Simulation summary

Dy$_{2}$Tm$_{3}$S$_{6}$ (dysprosium thulium sulfide) (space group #12)
functional: DFT-r2SCAN
ρ: 7.04 g/cm³
ΔE vs. competing phases: -3 meV atom⁻¹
Fermi-level density of states: 0.33 per eV per atom

thortveitite-type Sc$_{2}$Ge$_{2}$O$_{7}$ (space group #12)
functional: DFT-HSE06
calculated direct gap E$_{g}$^dir: 6.32 eV
calculated band gap with SOC: 6.29 eV

ScHf$_{6}$N (scandium hafnium nitride) (space group #15), pH: 1
functional: a Pourbaix diagram (r²SCAN, with tabulated energies of ions and oxides)
Pourbaix decomposition energy at pH 1 and 0.3 V: 6.13 eV/atom
mole fraction of constituent elements other than O and H leached or evolved as gas at 0.3 V, pH 1: 25 %
PBR based on oxygen-containing solid products (pH 1, 0.3 V): 1.3

Ni$_{11}$Ge$_{2}$Se$_{4}$ (space group #115)
functional: r²SCAN+rVV10
modulus of rigidity (G): 43 GPa
Young's modulus of elasticity: 110 GPa

Ba2LaO3 (space group Immm)
functional: the RPA on formation and cohesion (on r²SCAN's orbitals)
formation energy in the random phase approximation: -2.82 eV/atom

intermetallic WIr$_{2}$Zn (space group #25)
functional: DFT-r2SCAN
calculated band gap E$_{g}$: 0.00 eV

Ag2BeGeSe4 (space group I-4)
functional: DFT-r2SCAN
compression modulus: 59 GPa

intermetallic Ni$_{8}$Zn (space group #139)
functional: DFT-r2SCAN
ΔH$_{f}$: -0.04 eV/atom

CaBi$_{2}$O$_{6}$ (calcium bismuth oxide) (space group #162)
functional: DFT-HSE06
calculated band gap E$_{g}$: 2.63 eV

RbTiWO$_{5}$F (space group #46)
functional: DFT-r2SCAN
volume: 15.1 A^3/atom

TlY4N3 (space group P63/mmc)
functional: DFT-r2SCAN
ΔH$_{f}$: -1.58 eV/atom

intermetallic Sc$_{3}$Ir (space group #62)
functional: DFT-r2SCAN
compression modulus: 85 GPa

MnPt5 (space group Cmmm)
functional: DFT-r2SCAN
E$_{form}$ of the lowest-energy stoichiometric antisite pair: 0.74 eV

intermetallic TiW$_{3}$ (space group #225), dilute limit of Ta doping
functional: DFT-r2SCAN
dilute heat of solution of Ta: -0.20 eV
E$_{sol}$(Ta) at the solubility limit: -0.06 eV
ΔV$_{rel}$(Ta): 2.1 Å^3

ScCd$_{8}$Al$_{7}$Sb$_{8}$Te$_{8}$ (space group #1)
functional: HSEsol
net magnetization: 0.00 μ_B/atom

Ga$_{4}$SnO$_{7}$ (gallium tin oxide) (space group #31)
functional: DFT-r2SCAN
ρ: 4.84 g/cm³
ΔE vs. competing phases: 95 meV atom⁻¹
atomization energy per atom: 4.75 eV/atom